Simulation summary

LuCsS2 in R-3m, no. 166
functional: r2SCAN+rVV10
mean atomic volume: 27 Å^3/atom

MnTi2O4 in Cmcm
functional: r2SCAN+U
mean atomic volume: 10 Å^3/atom

Np2Li7N6 in Cmmm, no. 65
functional: r2SCAN meta-GGA
mean atomic volume: 13 Å^3/atom

CaMnIrO6 in Fdd2
functional: r2SCAN meta-GGA
mean atomic volume: 12 Å^3/atom

AgKH2 in I-42d, no. 122
functional: HSE06 hybrid DFT
mean atomic volume: 16 Å^3/atom

Hg5Gd in P6_322, no. 182
functional: r2SCAN meta-GGA
mean atomic volume: 25 Å^3/atom

BaSbF5 in P4/nmm
functional: DFT (PBE)
mean atomic volume: 18 Å^3/atom
measured: BaSbF5 (Pbcm): volume = 17.44 Å³/atom (diffraction)

AuBaRbO2 in Cmcm, no. 63
functional: r2SCAN meta-GGA
mean atomic volume: 22 Å^3/atom

CuAu7 in C2/m
functional: r2SCAN meta-GGA
mean atomic volume: 17 Å^3/atom

TlGd2SrN in P4/mmm, no. 123
functional: r2SCAN meta-GGA
mean atomic volume: 25 Å^3/atom

InAu2Ce in Fm-3m, no. 225
functional: r2SCAN meta-GGA
mean atomic volume: 23 Å^3/atom
measured: volume = 22.28 Å³/atom (diffraction)

Li14Si3B3 in Pm, no. 6
functional: DFT (PBE)
mean atomic volume: 14 Å^3/atom